| Formula | Space group | Case | Functional | Remark | Result | experimental value |
|---|---|---|---|---|---|---|
| LaGaSb2 | C2221 | - | PBEsol | - | mean atomic volume 27 A^3/atom | - |
| LaCu5 | P6/mmm | on the lattice of LaCo5 | revTPSS | - | mean density of states in a window of roughly ±0.2 eV centred on EF 0.706 states/eV per atom | - |
| BaCaHf2O6 | P4/mmm | on the lattice of BaSrHf2O6 | r²SCAN | - | computed minimum direct band gap 4.278 eV | - |
| Ni2GeSi | P21 | - | PBEsol | - | lattice parameter along the a axis 4.581 Å; length of lattice vector b 4.519 Å; lattice constant c 4.604 Å; ρ_calc 7.601 g cm⁻³; mean nearest-neighbour distance 2.359 Å; conventional unit cell angle β 91.42 ° | - |
| Ta3AlC2 | P63/mmc | +2.4% biaxial strain in the (10-10) plane | PBE | - | mean atomic volume 14 A^3/atom | unstrained Ta3AlC2 (P63/mmc): volume = 13.18 Å³/atom (293 K, diffraction) |
| HfCl3 | P-31m | - | MACE-MPA-0 (machine-learned potential) | doubtful: it includes the strain energy of another functional's geometry | heat of formation -1.8 eV/atom | HfCl3 (phase not stated): formation enthalpy = -195 kcal/mol (298 K) |
| ScAlN2 | Pmc21 | Pm order with 67% unlike pairs | r²SCAN | - | computed Eg 3.4 eV | - |
| MgPbSn | Fmmm | on the lattice of AgPbSn | r²SCAN+rVV10 | - | mean density of states in a window of roughly ±0.2 eV centred on EF 0.442 states/eV per atom | - |
| InBiPBr | - | sheet, +2% biaxial strain in its plane | MACE-MPA-0 (machine-learned potential) | - | E_strain 3.174 meV per atom; average in-plane stress (tensile positive) 0.681 N/m | - |
| rutile-type NiF2 | - | - | SevenNet-l3i5 (machine-learned potential) | - | mean atomic volume 11 A^3/atom | volume = 11.11 Å³/atom (diffraction) |
| hexagonal WC | - | +3% biaxial strain in the (0001) plane, other dimensions held | LDA | - | mean density of states in a window of roughly ±0.2 eV centred on EF 0.173 states/eV per atom; mean Fermi velocity ⟨vF⟩ 4.872 10⁵ m/s | - |
| ThCr2Si2-type BaPd2As2 | - | - | LDA | - | density of states at the Fermi level 0.430 states/eV per atom | - |